First-principles data

| Formula | Symmetry | Case | Method | Result | observed |
|---|---|---|---|---|---|
| scheelite-type ScVO4 | I41/a | biaxially strained by +1% in the (001) plane | DFT-LDA | computed min. direct gap 2.445 eV | unstrained ScVO4 (I41/amd): optical gap = 3.49 eV (77 K, lowest band of the luminescence excitation spectrum) |
| ordered Mg0.6Zn0.4Se0.4Te0.6 | Imm2 | - | r²SCANh | computed min. direct gap 2.767 eV | - |
| Ba3SiAlSn2 | Imm2 | with the lattice vectors of Ba3GaAlSn2 | HISS+SOC | computed electronic band gap 0.0 eV | - |
| LaCr2Si2 | I4/mmm | +0.8% strain applied along the [110] axis | BEEF-vdW | mean density of states in a window of roughly ±0.2 eV centred on EF 0.549 states/eV per atom; maximum site-projected spin moment 2.336 μB | - |
| Y2Mn2Ga2C | C2/m | - | HSE06 hybrid DFT | mean density of states in a window of roughly ±0.2 eV centred on EF 0.367 states/eV per atom; spin polarisation of the electronic states near the Fermi level 12.76 %; maximum site-projected spin moment 3.551 μB | - |
| C2H8CdI2N4Se2 | P21/c | - | DD-RSH-CAM | computed min. direct gap 5.279 eV | - |
| Rb2Ag2SnSe4 | C222 | - | revTPSS | hole effective mass (harmonic mean over directions) 0.571 m₀; median ħω of optical transitions 5.135 eV | - |
| Rh | Fm-3m | +2% biaxial strain in the (110) plane | TPSS | cell volume per atom 14 Å³/atom | unstrained Rh (Fm-3m): volume = 13.75 Å³/atom (diffraction) |